According to GFN1-xTB (tight binding), In2AlP2As (space group P3m1) has an elastic constant C44 of 20.85 GPa. According to PET-OMAD-S (machine-learned potential), CsS2 (space group I4/mmm) has a lowest optical phonon at the zone centre (negative if imaginary) of 97.34 cm⁻¹. At the rev-vdW-DF2 level, hexagonal niobium diboride (uniaxial strain ε = +1% along [0001]) shows a density of states within about 0.2 eV of the Fermi level of 0.341 states/eV per atom and a mean Fermi velocity of 8.326 10⁵ m/s. At the r²SCAN level, an atomically thin sheet of SnHfS<sub>2</sub>Se<sub>2</sub> (uniaxial ΔL/L<sub>0</sub> = +1% along the in-plane direction orthogonal to a shortest lattice vector) shows a lattice constant a of 3.713 Å, a lattice constant b of 6.603 Å, a mean distance to the nearest neighbour of 2.579 Å, a height between the outermost atoms of 3.013 Å, a shortest distance from S to its first shell of neighbours of 2.502 Å and a longest distance from S to its first shell of neighbours of 2.773 Å. According to LDA, BST 50/50 (BaSrTi<sub>2</sub>O<sub>6</sub>) (space group Pmm2, orthorhombic) (uniaxial strain ε = +1.6% along [001]) (remark: doubtful) has a hole mass (harmonic mean over directions) of 1.207 m_e. According to GGA-PBE, CuAu-type GaInP<sub>2</sub> (+1.5% (001) biaxial strain) (remark: without LO-TO splitting) has a top optical phonon of 317 cm⁻¹. In the lab, unstrained GaInP2 (alloy, F-43m) shows a highest zone-centre phonon of 372 cm⁻¹ (infrared transmission). According to Tersoff (force field), 4H-carborundum (space group P6<sub>3</sub>mc, hexagonal) (uniaxial strain ε = -1% along [11-20]) has a volume of 10.3 Å³ per atom. In the lab, unstrained SiC (R3m) shows a volume of 10.33 Å³/atom (diffraction). According to GW (G0W0@PBE), K2NiF4-type HfSr<sub>2</sub>O<sub>4</sub> has a calculated smallest direct gap of 5.551 eV. At the PET-MAD-S 1.6 (machine-learned potential) level, matlockite-type CaFI shows a volume of 24.2 Å³ per atom. According to GW (G0W0@LDA), tetragonal BaTiO3 (space group P4mm) has a calculated band gap of 3.38 eV. Measurements on it find a band gap of 3.3 eV (n-type). At the GGA-PBEsol level, rhombohedral CrTe2Zn (space group No. 166) (remark: not the ground state) shows an energy of formation of -0.04 eV per atom. At the LDA level, an atomically thin sheet of Ga<sub>4</sub>Te<sub>2</sub>SeS (biaxially strained in plane by +2.4%) shows a mean distance to the nearest neighbour of 2.458 Å, a height between the outermost atoms of 5.030 Å, a shortest distance from Te to its first shell of neighbours of 2.623 Å and a longest distance from Te to its first shell of neighbours of 2.667 Å. According to r2SCAN+SOC, CdKSb (space group P4/nmm, tetragonal) (uniaxial strain ε = -1.5% along [110]) has an energy relative to the unstrained cell of 0.899 meV/atom and a uniaxial stress, positive in tension of -0.603 GPa. At the HSE06@PBE level, germanium(II) sulfide (GeS) (space group Cmcm, orthorhombic) shows a calculated band gap of 0.86 eV. In the lab, GeS (Pnma) shows a band gap of 1.8 eV (300 K). At the r²SCAN level, palladium ditelluride (PdTe<sub>2</sub>) (space group P-3m1, trigonal) (uniaxial strain ε = -2% along [1-100]) shows a density of states within about 0.2 eV of the Fermi level of 0.464 states/eV per atom, an energy relative to the unstrained cell of 2.517 meV/atom and a uniaxial stress, positive in tension of -1.641 GPa. At the HSE06@PBE level, Ga<sub>3</sub>AlMg<sub>2</sub>O<sub>8</sub> (space group R-3m, rhombohedral) shows a calculated smallest direct gap of 5.240 eV. At the MACE-MPA-0 (machine-learned potential) level, Y2InGaO6 (space group P-6m2) (+1% biaxial strain in the (0001) plane) shows an energy relative to the unstrained cell of 1.556 meV/atom and a mean in-plane stress, positive in tension of 1.779 GPa. According to PET-OMat-S (machine-learned potential), GaTaCGe (space group P3m1) has a volume of 16.4 Å³ per atom. According to PBE+U, Ba6Ti5MnO18 (space group P3m1) has a largest spin moment on one atom of 3.110 μB. At the PBE+D3(BJ) level, In2SeS (space group R3m) (remark: without LO-TO splitting) shows a top optical phonon of 261 cm⁻¹. At the r²SCAN level, CdAlS2Cl (space group P2/m) (at 1.5 GPa) shows a volume of 22.2 Å³ per atom. At the GGA-PBEsol level, BaAu2O4 (space group I41/a) shows an energy of formation of -1.05 eV per atom. At the GGA-PBE level, Zr5Si3 (space group I4/mcm) shows a volume of 19.2 Å³ per atom. Experimentally, Zr5Si3 (P63/mcm) has a volume of 18.71 Å³/atom (diffraction). According to SevenNet-0 (machine-learned potential), Ni<sub>3</sub>Pd (space group Pmmm, orthorhombic) has a shear modulus (Hill average) of 52.10 GPa, a Young's modulus (Hill average) of 144.0 GPa, a Poisson's ratio (Hill average) of 0.382, a longitudinal speed of sound in a polycrystal of 5.291 km/s, a transverse speed of sound in a polycrystal of 2.314 km/s and an elastic Debye temperature of 339.3 K. According to GGA-PBEsol, AlGaYN<sub>3</sub> (space group Cm, monoclinic) (under +4.5% shear between [001] and [100]) has a mean distance to the nearest neighbour of 1.965 Å, a shortest distance from Al to its first shell of neighbours of 1.881 Å and a longest distance from Al to its first shell of neighbours of 1.941 Å. At the GGA-PBE level, CrNbCSi (space group R3m) (-0.8% biaxial strain in the (0001) plane) shows a calculated band gap of 0.00 eV. According to PBE+U, Sr2NiB2O6 (space group P21/c) has a largest spin moment on one atom of 1.770 μB. At the GFN1-xTB (tight binding) level, GeSi<sub>7</sub> (space group Amm2, orthorhombic) (+1% uniaxial deformation along [001], cell otherwise fixed) shows an energy relative to the unstrained cell of 0.842 meV/atom and a uniaxial stress, positive in tension of 1.217 GPa. At the PET-OMat-S (machine-learned potential) level, AlIn<sub>2</sub>Sc<sub>2</sub>N<sub>5</sub> (space group R3m, rhombohedral) (-1.2% (0001) biaxial strain) shows an energy relative to the unstrained cell of 4.625 meV/atom and a mean in-plane stress, positive in tension of -5.520 GPa. At the GGA-PBEsol level, PdCo<sub>3</sub> (space group C2/m, monoclinic) (-1.5% (001) biaxial strain) shows a volume of 11.3 Å³ per atom. According to AM05, SnVS<sub>4</sub> (space group Cmmm, orthorhombic) (at 1.5 gigapascals) has a density of states within about 0.2 eV of the Fermi level of 0.443 states/eV per atom, a spin polarisation near the Fermi level of 59.14 % and a largest spin moment on one atom of 1.151 μB. At the GGA-PBEsol level, V<sub>2</sub>TiZrO<sub>8</sub> (space group C222, orthorhombic) (uniaxial strain ε = -1% along [100]) shows a lattice constant a of 5.302 Å, a lattice constant b of 9.787 Å, a lattice constant c of 5.390 Å, a density of 4.381 g/cm³, a mean distance to the nearest neighbour of 1.914 Å and a shortest distance from V to its first shell of neighbours of 1.906 Å.